Calculated properties

As measured, GeSe (Pnma) has a volume of 22.57 Å³/atom (diffraction). We ran rev-vdW-DF2 on orthorhombic GeSe and found that its volume is 23.6 Å³ per atom.

When the neutral Li interstitial in zinc-blende InSb (32-atom cell, Sb-rich) is calculated with r²SCAN (remark: doubtful), the formation energy is -0.50 eV.

In the lab, Mo (Im-3m) shows a mean surface energy of 2.6 J/m². We ran LDA (VWN) on the (111) facet of cubic Mo [#229] (5.5 Å film) (remark: doubtful: it includes the strain energy of another functional's geometry) and found that its surface energy is 3.46 J/m².

We ran GGA-PBEsol on hexagonal AlB2 [#191] and found that its density of states within about 0.2 eV of the Fermi level is 0.125 states/eV per atom.

When the (11-20) facet of rhombohedral ordered Mg0.5Zn0.5S0.5Se0.5 [#160] (10.0 Å film) is calculated with GGA-PBEsol, the mean distance to the nearest neighbour is 2.370 Å, the distance between the film's outermost nuclei is 8.745 Å and the shortest distance between two atoms is 2.239 Å.

We ran DFT-LDA on the (001) facet of cubic YP [#225] (11.2 Å film) and found that its surface energy is 0.94 J/m².

When a sheet of W2S3Se [Pm] (2 layers) is calculated with MACE-MPA-0+D3(BJ) (machine-learned potential), the cleavage energy is 0.52 J/m².

We ran SevenNet-0 (machine-learned potential) on O substituting for N (site 3 of 3) in HfZr3N4 [Pmmm] (1 in 16) and found that its substitution energy is -1.22 eV.

When the (11-20) surface of CuPt-ordered Ga2PAs [R3m] (4.0 Å film) is calculated with GGA-PBE, the mean distance to the nearest neighbour is 2.349 Å, the distance between the film's outermost nuclei is 2.618 Å and the shortest distance between two atoms is 2.310 Å.

We ran PET-MAD-S 1.6 (machine-learned potential) on monoclinic CdGeI4 [#6] (remark: doubtful: it includes the strain energy of another functional's geometry) and found that its formation energy is -0.67 eV per atom.

When a neutral Li interstitial in TaSiC2 [R3m] (28-atom cell, from the pure elements) is calculated with optB88-vdW (remark: doubtful: it includes the strain energy of another functional's geometry), the formation energy is 0.50 eV.

We ran r²SCAN on Al substituting for Si (site 2 of 4) in Zr3TiSi4 [Pm] (1 in 16) and found that its density of states within about 0.4 eV of the Fermi level is 0.334 states/eV per atom.

We ran HSE on Ga substituting for Sn in ZrSnSe4 [P-3m1] (1 in 4) and found that its theoretical widest gap near the Fermi level is 0.722 eV and its theoretical gap between filled and empty levels is 0.000 eV.

We ran GGA-PBE on neutral Al on the Ru site (8-fold site) in monoclinic Al6NiRh2Ru3 [#12] (24-atom cell, from the pure elements) and found that its formation energy is 1.49 eV.

We ran GGA-PBEsol on trigonal Sn3TiO8 [#156] and found that its electron effective mass is 0.50 electron masses.

When a neutral S-site vacancy in rhombohedral ordered Mg0.5Cd0.5S [#166] (28-atom cell) is calculated with r²SCAN, the mean outward shift of the defect site's first shell of neighbours is -0.188 Å and the largest shift of a host atom is 0.639 Å.

We ran PW91 on a sheet of trigonal WSTe [#164] (3 layers) (remark: doubtful) and found that its electron affinity is 3.32 eV.

When the (010) surface of Pt2GeSi [Pmc21] (6.0 Å film) is calculated with GGA-PBE (remark: doubtful), the density of states within about 0.2 eV of the Fermi level is 0.533 states/eV per atom.

We ran PBEsol+D3 on a neutral Bi-site vacancy (site 1 of 3) in a sheet of Bi3SbTe6 (20-atom cell, from the pure elements) (remark: doubtful: it includes the strain energy of another functional's geometry) and found that its formation energy is 2.26 eV.

When cubic MnGe [#198] is calculated with DFT-LDA (remark: doubtful: it includes the strain energy of another functional's geometry), the formation energy is -0.14 eV per atom.

We ran r²SCAN on an Al dopant on a Ga site (site 2 of 3) in orthorhombic Ga8CuY2 [#65] (1 in 24) and found that its density of states within about 0.4 eV of the Fermi level is 0.326 states/eV per atom.

When the (11-20) facet of trigonal Pb3S2Se [#164] (6.3 Å film) is calculated with HSE (remark: doubtful), the work function is 4.42 eV.

As measured, Ni (Fm-3m) has a saturation moment per atom of 0.6 μB (bulk). We ran GGA-PBEsol on cubic Ni [#225] and found that its magnetic moment is 0.67 μB per atom.

We ran MACE-MPA-0 (machine-learned potential) on a neutral Mg-site vacancy (site 2 of 2) in monoclinic ZnCdMg4O6 [#10] (24-atom cell, from the pure elements) and found that its formation energy is 6.37 eV.